Compound & Space group & Case & experiment & Method & Remark & Result \\
\hline
Ag9Cu & P4/mmm & (110) surface, 8.1 Å film & - & GGA-PBEsol & - & surface energy 1.16 J/m2 \\
Ag2SnSe3 & Cm & neutral Se vacancy (next to 2 Ag and 2 Sn), 36-atom cell, from the pure elements & - & r²SCAN & - & formation energy 1.76 eV \\
Sc2CS & P63/mmc & (11-20) surface, 8.5 Å film & - & SevenNet-l3i5 (machine-learned potential) & - & surface energy 1.59 J/m2 \\
La$_{5}$GaSe$_{4}$ & I4/m & (100) slab, slab thickness = 4.8 Å & - & GGA-PBEsol & - & work function 2.77 eV \\
CsGeBiBr$_{6}$ & P312 & (11-20) slab, slab thickness = 3.6 Å & - & HSE12s & doubtful: it includes the strain energy of another functional's geometry & surface energy 0.12 J/m2 \\
YPd2Sn & - & (110) film, about 7 Å thick & - & rev-vdW-DF2 & - & density of states within about 0.2 eV of the Fermi level 0.409 states/eV per atom \\
TaW$_{3}$S$_{5}$Se$_{3}$ & Pm & neutral Vac$_{\mathrm{S}}$ (site 5 of 5), 24-site supercell & - & GFN1-xTB (tight binding) & doubtful: the average over energy may be far from the value at the Fermi level itself, and can even change the other way & density of states within about 0.4 eV of the Fermi level 0.104 states/eV per atom \\
CaAgF$_{4}$ & I4$_{1}$/a & - & - & GGA-PBEsol & - & bulk modulus 66 GPa \\
LaScPd$_{6}$ & P4/mmm & neutral Vac$_{\mathrm{La}}$, 32-site supercell & - & r2SCAN-L & - & density of states within about 0.4 eV of the Fermi level 0.637 states/eV per atom \\
CaAuBi2 & I4/mmm & - & - & GGA-PBEsol & - & lowest optical phonon at the zone centre (negative if imaginary) 30.64 cm⁻¹ \\
MgVO$_{3}$ & Cmcm & (110) slab, slab thickness = 4.7 Å & - & GGA-PBEsol & - & electron affinity 3.49 eV \\
Nb5Ga3 & I4/mcm & (101) surface, 6.8 Å film & - & GGA-PBEsol & - & surface energy 2.36 J/m2 \\
Y$_{2}$Pt$_{3}$CuGe$_{4}$ & C222 & Ir$_{\mathrm{Pt}}$ (4-fold site), site fraction 1/9 & - & HSE06 & - & substitution energy 0.66 eV \\
LaPt$_{2}$ZnSi & P4/nmm & - & - & PET-MAD-S 1.6 (machine-learned potential) & without LO-TO splitting & highest zone-center phonon frequency 339 cm-1 \\
AlB$_{4}$N$_{4}$P & Cm & - & - & TM & - & mean electron effective mass 0.37 m_e \\
Hf$_{2}$TaGe$_{6}$ & C222 & - & - & HISS & - & density of states within about 0.4 eV of the Fermi level 0.230 states/eV per atom \\
Sc$_{3}$Ru$_{3}$Ge$_{2}$Si & P-62m & (10-10) slab, slab thickness = 17.9 Å & - & vdW-DF2 & doubtful: it includes the strain energy of another functional's geometry & surface energy 1.43 J/m2 \\
ordered Cd$_{0.5}$Hg$_{0.5}$Te & P3m1 & - & - & HSE06 & - & calculated smallest direct gap 0.558 eV \\
LaYIn$_{6}$ & P4/mmm & Al$_{\mathrm{In}}$ (next to 8 In, 2 La and 2 Y), site fraction 1/24 & - & r2SCAN+D3(BJ) & - & density of states within about 0.4 eV of the Fermi level 0.422 states/eV per atom \\
Ag$_{2}$HgSnS$_{3}$Se & Cm & Cl$_{\mathrm{S}}$ (site 1 of 2), site fraction 1/12 & - & mBEEF & doubtful: it includes the strain energy of another functional's geometry & substitution energy -0.19 eV \\
manganese monoboride & Cmcm & Ni$_{\mathrm{Mn}}$, site fraction 1/12 & - & optB88-vdW & - & density of states within about 0.4 eV of the Fermi level 0.624 states/eV per atom; spin polarisation near the Fermi level 14.46 %; net spin moment of the cell 19.08 μB; largest spin moment on one atom 1.875 μB \\
Hf$_{3}$VC$_{4}$ & Pm-3m & neutral Va$_{\mathrm{C}}$ (next to 6 Hf), 32-site supercell & - & r²SCAN & - & density of states within about 0.4 eV of the Fermi level 0.386 states/eV per atom \\
SnHg3S4 & I-42m & - & - & r²SCAN & - & hole mass (harmonic mean over directions) 0.922 m_e \\
ordered In$_{0.4}$Al$_{0.6}$P & C2 & (100) slab, slab thickness = 13.3 Å & - & PBEsol+D3(BJ) & - & electron affinity 3.48 eV \\
AgNCO & P2$_{1}$/m & - & - & PBE0-1/3 & - & calculated widest gap near the Fermi level 5.928 eV; calculated gap between filled and empty levels 5.928 eV \\
ordered SnS$_{1.5}$Se$_{0.25}$Te$_{0.25}$ & P3m1 & Al$_{\mathrm{Sn}}$ (site 4 of 4), site fraction 1/16 & - & optB88-vdW & doubtful: it includes the strain energy of another functional's geometry & substitution energy -1.39 eV \\
Ga4Al3Sb7 & R3 & neutral Cu interstitial, 28-atom cell & - & r²SCAN & - & calculated widest gap near the Fermi level 0.750 eV; calculated gap between filled and empty levels 0.000 eV \\
RhSn$_{4}$ & P4/nbm & (100) slab, slab thickness = 12.6 Å & - & GGA-PBEsol & - & surface energy 1.05 J/m2 \\
PdNb$_{2}$S$_{4}$Se$_{2}$ & C2/m & Ga$_{\mathrm{Pd}}$, site fraction 1/5 & - & r²SCAN & doubtful: it includes the strain energy of another functional's geometry & substitution energy 0.46 eV \\
BiNbO4 & I41/a & (001) surface, 8.4 Å film & BiNbO4 (P-1): optical gap = 3.36 eV (at an unstated temperature, by diffuse reflectance, on a polycrystal) & HSE06 & - & calculated smallest direct gap 4.326 eV \\
Sb6SeTe8 & C2/m & sheet, 2 layers & - & HSE06+D3 & - & electron affinity 4.26 eV \\
CoSn$_{4}$ & P4/nbm & (101) slab, slab thickness = 8.3 Å & - & GGA-PBEsol & - & surface energy 0.75 J/m2 \\